Computed values

Formula  Space group  Theory  Result  observed
LaNi2Ge2  I4/mmm  r²SCAN+rVV10  magnetic moment 0.00 μ_B/atom  -
Sn2IF3  P-3m1  HSE06  computed band gap 2.96 eV  -
BaI2  Fd-3m  r2SCAN  average volume per atom 62.3 Å^3/atom  BaI2 (Pnma): volume = 42.18 Å³/atom (diffraction)
NaCuFe2O4  P2_1  r2SCAN  magnetic moment 0.00 μ_B/atom  -
MgPd2Sn  Fm-3m  PBE  formation energy from the elements -0.66 eV per atom  -
InNbMo2S6  P-62m  r²SCAN+rVV10  mass of sulfur liberated in step 1 relative to initial sample mass 21.7 %  -
herbertsmithite (Cu3Zn(OH)6Cl2)  -  constrained RPA (on PBEsol's bands without spin)  cRPA Hubbard U for the frontier d bands 2.5 eV; frontier d-band interaction-to-bandwidth ratio U/W (cRPA) 2.06; energy needed to transfer an electron from one ion to another, normalized by its orbitals' broadening from hopping 1.86  -
CsYHgS3  Cmcm  r²SCAN+rVV10  average volume per atom 28.1 Å^3/atom  -
NaCr(SO4)2  C2/m  r²SCAN+U  average volume per atom 12.0 Å^3/atom  -
CsCr2F6  C2  PBE+U  density 3.31 g cm⁻³  -
Ni2CrF6  P4_2/mnm  r²SCAN+U  computed E_g^dir 1.28 eV  -
LiGaSn2  I4_1/amd  r2SCAN  computed band gap 0.00 eV  -